Computed values

With WC, we obtain for L12 LaSn3 a volume of 27.0 A^3/atom. In the lab, LaSn3 (Pm-3m) shows a volume of 27.34 Å³/atom (diffraction).
Calculations on wurtzite ZnTe with Stillinger-Weber (force field) yield a volume of 28.4 A^3/atom. As measured, ZnTe (P63mc) has a volume of 27.59 Å³/atom (diffraction).
Calculations on trigonal Li2ZrN2 in P-3m1 (+0.8% biaxial strain in the (0001) plane) with DFT (r2SCAN) yield a volume of 10.2 A^3/atom.
With DFT (LDA), we obtain for SrHgO2 in R-3m (+0.75% biaxial strain in the (0001) plane) a volume of 18.9 A^3/atom. Experiment gives unstrained SrHgO2 (P3221) a volume of 20.14 Å³/atom (diffraction).
With DFT (PBE), we obtain for vacancy-ordered double perovskite Cs2PtI6 a volume of 45.2 A^3/atom. In experiments on it, the volume is 40.73 Å³/atom (diffraction).
Calculations on CdSnS2 in P-4m2 with DFT (r2SCAN) yield a volume of 29.5 A^3/atom.
Calculations on ZnO in F-43m with DFT (LDA) yield a volume of 11.4 A^3/atom. In experiments on ZnO (P63mc), the volume is 11.80 Å³/atom (diffraction).
Calculations on cubic PbF2 with DFT (PBEsol) yield a volume of 17.1 A^3/atom. Experimentally, PbF2 (Fm-3m) has a volume of 17.38 Å³/atom (diffraction).
With AM05, we obtain for CaCu2Si2 in I4/mmm a volume of 15.8 A^3/atom. When it is measured, the volume is 16.32 Å³/atom (diffraction).
With DFT (PBE), we obtain for Sn2Ge in Fm-3m a volume of 28.3 A^3/atom.
Calculations on rock-salt AgBr in Fm-3m with DFT (PBE) yield a volume of 24.9 A^3/atom. In experiments on AgBr (Fm-3m), the volume is 24.07 Å³/atom (diffraction).
With DFT (LDA), we obtain for delafossite CuAlO2 in R-3m (-3% biaxial strain in the (0001) plane) a volume of 9.1 A^3/atom. Measurements on unstrained CuAlO2 (R-3m) find a volume of 10.04 Å³/atom (diffraction).
Calculations on rhombohedral ZrNb2B6 in R-3m with DFT (PBEsol) yield a volume of 9.4 A^3/atom.
With DFT (PBE), we obtain for bcc Rb (at 1.5 GPa) a volume of 62.3 A^3/atom. Measurements on Rb (Im-3m) at ambient pressure find a volume of 87.10 Å³/atom (5 K, diffraction).
Calculations on Nb3W in Fm-3m with PET-OMAD-S (machine-learned potential) yield a volume of 17.0 A^3/atom.
Calculations on rhombohedral Sc2TiB6 in R-3m with DFT (PBEsol) yield a volume of 9.3 A^3/atom.